Computed values

orthorhombic Au1 Cr1 O2 [Cmcm] by DFT-HSE06 => formation energy from the elements -1.49 eV/atom
trigonal Br6 Ca1 Cs2 Mn1 [P-3m1] by DFT-PBEsol => formation energy from the elements -1.72 eV/atom
monoclinic Mg1 Se2 [C2/m] by DFT-PBEsol => formation energy from the elements -0.73 eV/atom
KCd2InSe2S2 [Fmm2] by DFT-r2SCAN => formation energy from the elements -0.89 eV/atom
orthorhombic Ru1 Si1 [Cmcm] by DFT-HSE06 (remark: doubtful: it includes the strain energy of another functional's geometry) => formation energy from the elements -0.18 eV/atom; vs lab value: Ru1 Si1 (phase not stated): formation enthalpy = -84.5 kJ/mol (298 K)
cubic Ir1 Mo2 Ti1 [F-43m] by DFT-PBEsol => formation energy from the elements -0.31 eV/atom
trigonal Hf1 In1 N1 V1 [P-3m1] by DFT-HSE06 => formation energy from the elements -0.87 eV/atom
Zr3TiN [Pm-3m] by SevenNet-l3i5 (machine-learned potential) => formation energy from the elements -0.68 eV/atom
tetragonal Cs1 I1 N3 Rb1 [P42_12] by PET-MAD-S 1.6 (machine-learned potential) => formation energy from the elements -0.79 eV/atom
NbRh3In2 [P4/mmm] by DFT (LDA) (remark: doubtful: it includes the strain energy of another functional's geometry) => formation energy from the elements -0.40 eV/atom
tetragonal Br2 Ca1 Cl1 Pb2 Sb1 [P4/mmm] by r²SCAN+SOC => formation energy from the elements -1.13 eV/atom
YAlCl6 [C2] by vdW-DF-cx => formation energy from the elements -2.07 eV/atom
orthorhombic C1 N3 V2 Zr2 [Cmmm] by DFT (LDA) => formation energy from the elements -1.42 eV/atom
monoclinic Ag1 Au3 Ba4 Sb4 [C2] by MS-PBEl (remark: doubtful: it includes the strain energy of another functional's geometry) => formation energy from the elements -0.93 eV/atom
Sr2CaAu [P4mm] by PBEsol+D3(BJ) (remark: doubtful: it includes the strain energy of another functional's geometry) => formation energy from the elements -0.33 eV/atom
tetragonal Ru4 Ti1 [I4/m] by PET-MAD-S 1.6 (machine-learned potential) => formation energy from the elements -0.16 eV/atom
Ga7As3Sb4 [R3m] by PET-MAD-S 1.6+D3(BJ) (machine-learned potential) => formation energy from the elements -0.28 eV/atom
rhombohedral ordered Ga0.8Al0.2Sb [R3m] by rMS-RPBEl (remark: doubtful: it includes the strain energy of another functional's geometry) => formation energy from the elements -0.15 eV/atom
hexagonal B4 V1 Y1 [P6/mmm] by MS1 => formation energy from the elements -0.64 eV/atom
InGa3S4Te2 [Cm] by DFT-PBEsol => formation energy from the elements -0.54 eV/atom
tetragonal Ga2 Sb1 Se4 [I4/m] by DFT-PBEsol => formation energy from the elements -0.35 eV/atom
tetragonal P1 Si1 Ta2 [P4mm] by DFT-PBEsol => formation energy from the elements -0.55 eV/atom
monoclinic Mg6 S5 Te1 [Cm] by vdW-DF (remark: doubtful: it includes the strain energy of another functional's geometry) => formation energy from the elements -1.52 eV/atom
rhombohedral ordered Ta0.6Nb0.4 [R-3m] by DFT-r2SCAN => formation energy from the elements 0.00 eV/atom
monoclinic Ag2 In2 S1 Se3 [C2] by r²SCAN+D4 (remark: doubtful: it includes the strain energy of another functional's geometry) => formation energy from the elements -0.54 eV/atom
ZnO [R3m] by MACE-MPA-0 (machine-learned potential) => formation energy from the elements -1.57 eV/atom; vs lab value: ZnO (P63mc): formation enthalpy = -350.46 kJ/mol (single crystal, 298.15 K, calorimetry)
monoclinic Al4 As1 In1 Sb4 [Cm] by DFT-r2SCAN => formation energy from the elements -0.31 eV/atom
cubic Al1 Co1 Ir1 Sc1 [F-43m] by DFT-PBEsol => formation energy from the elements -0.76 eV/atom
famatinite (Cu3SbS4) by DFT-PBEsol => formation energy from the elements -0.27 eV/atom; vs lab value: formation enthalpy = -248 kJ/mol, or -0.321 eV/atom (powder, 298 K, EMF)
orthorhombic Ga1 In1 N4 Sc2 [Amm2] by DFT-PBEsol => formation energy from the elements -0.93 eV/atom
orthorhombic Ag1 Cu5 Sn2 [Amm2] by DFT-r2SCAN => formation energy from the elements 0.07 eV/atom
MgIn2S4 [I-42m] by DFT-r2SCAN => formation energy from the elements -1.03 eV/atom